We ran DFT-PBE on Al2CuNi2Pt (space group P4mm) and found that its cell length a is 2.950 Å, its lattice parameter c is 8.757 Å, its density ρ is 9.366 g/cm^3 and its mean nearest-neighbour distance is 2.503 Å.
We ran DFT-r2SCAN on sodium tetrathioantimonate (space group I-43m) and found that its cell length a is 7.171 Å, its density ρ is 2.873 g/cm^3 and its mean nearest-neighbour distance is 2.570 Å. Experiment gives it a = 7.191 Å (cubic).
We ran DFT-PBE on Cu2Nb (space group P6_422) (under 4.5 GPa) and found that its cell length a is 4.579 Å, its lattice parameter c is 6.960 Å, its density ρ is 8.671 g/cm^3 and its mean nearest-neighbour distance is 2.577 Å.
When AlGa2In3P6 (space group P3m1) (-2.4% equibiaxial strain in (0001)) is calculated with DFT-PBEsol, the cell length a is 3.908 Å, the lattice parameter c is 19.93 Å, the density ρ is 4.389 g/cm^3, the mean nearest-neighbour distance is 2.394 Å, the smallest first-neighbour distance of gallium is 2.339 Å and the longest Ga bond length in the first coordination shell is 2.382 Å.
When SnZrPbBaO6 (space group F-43m) is calculated with DFT-PBE, the cell length a is 8.340 Å, the density ρ is 7.449 g/cm^3 and the mean nearest-neighbour distance is 2.253 Å.
When V4SrCs2O12 (space group P4/mmm) (under 6 GPa) is calculated with DFT-PBEsol, the cell length a is 7.695 Å, the lattice parameter c is 5.382 Å, the density ρ is 3.903 g/cm^3, the mean nearest-neighbour distance is 1.862 Å, the smallest first-neighbour distance of vanadium is 1.636 Å and the longest V bond length in the first coordination shell is 1.770 Å. In the lab, V4SrCs2O12 (P4/mmm) at ambient pressure shows a = 7.918, c = 5.578 Å (diffraction).
When YMn2O4 (space group C2/c) is calculated with DFT-PBE (remark: not the ground state), the cell length a is 8.908 Å, the unit cell dimension b is 8.713 Å, the lattice parameter c is 6.370 Å, the density ρ is 4.735 g/cm^3, the mean nearest-neighbour distance is 2.021 Å and the interaxial angle β in the conventional cell is 131.8 deg.
When AuCuIn (space group Cmcm) (+1% biaxial strain in the (001) plane) is calculated with DFT-PBE, the cell length a is 3.294 Å, the unit cell dimension b is 14.51 Å, the lattice parameter c is 4.470 Å, the density ρ is 11.67 g/cm^3, the mean nearest-neighbour distance is 2.778 Å and the smallest first-neighbour distance of copper is 2.764 Å.
We ran DFT-PBEsol on HgCd2Mg2S5 (space group R3m) ([0001] axis strained uniaxially by -2.25%) and found that its cell length a is 4.115 Å, its lattice parameter c is 48.69 Å, its density ρ is 4.424 g/cm^3, its mean nearest-neighbour distance is 2.475 Å, its smallest first-neighbour distance of sulfur is 2.427 Å and its longest S bond length in the first coordination shell is 2.536 Å.
When AlGa2N3 (space group Cm) (+1.5% equibiaxial strain in (001)) is calculated with DFT-PBEsol, the cell length a is 11.79 Å, the unit cell dimension b is 3.205 Å, the lattice parameter c is 7.417 Å, the density ρ is 5.120 g/cm^3, the mean nearest-neighbour distance is 1.926 Å and the smallest first-neighbour distance of gallium is 1.937 Å.
When Ni2Pt6Sm2P (space group Amm2) is calculated with DFT-PBE, the cell length a is 4.064 Å, the unit cell dimension b is 17.38 Å and the lattice parameter c is 5.383 Å.
We ran DFT-PBE on Pb3Sn2Si3 (space group Pm) and found that its cell length a is 7.631 Å, its unit cell dimension b is 3.975 Å, its lattice parameter c is 8.395 Å, its density ρ is 6.151 g/cm^3, its mean nearest-neighbour distance is 2.599 Å and its interaxial angle β in the conventional cell is 90.15 deg.
We ran DFT-r2SCAN on AlIn3Sb2As2 (space group C2) and found that its cell length a is 13.84 Å, its unit cell dimension b is 6.236 Å, its lattice parameter c is 6.228 Å, its density ρ is 5.271 g/cm^3, its mean nearest-neighbour distance is 2.596 Å and its interaxial angle β in the conventional cell is 116.3 deg.
We ran DFT-PBEsol on MoW3Si8 (space group C2/m) (-1.5% equibiaxial strain in (001)) and found that its cell length a is 12.20 Å, its unit cell dimension b is 3.153 Å, its lattice parameter c is 8.486 Å, its density ρ is 9.259 g/cm^3, its mean nearest-neighbour distance is 2.571 Å and its smallest first-neighbour distance of molybdenum is 2.569 Å.
When Al5GaPAs5 (space group P3m1) is calculated with DFT-PBE, the cell length a is 3.742 Å, the lattice parameter c is 18.23 Å, the density ρ is 4.582 g/cm^3, the mean nearest-neighbour distance is 2.628 Å, the smallest first-neighbour distance of phosphorus is 2.583 Å and the longest P bond length in the first coordination shell is 2.590 Å.
We ran DFT-PBE on AlIn2YN4 (space group I4/mmm) and found that its cell length a is 4.732 Å, its lattice parameter c is 8.946 Å, its density ρ is 6.658 g/cm^3, its mean nearest-neighbour distance is 2.162 Å, its smallest first-neighbour distance of yttrium is 2.366 Å and its longest Y bond length in the first coordination shell is 2.478 Å.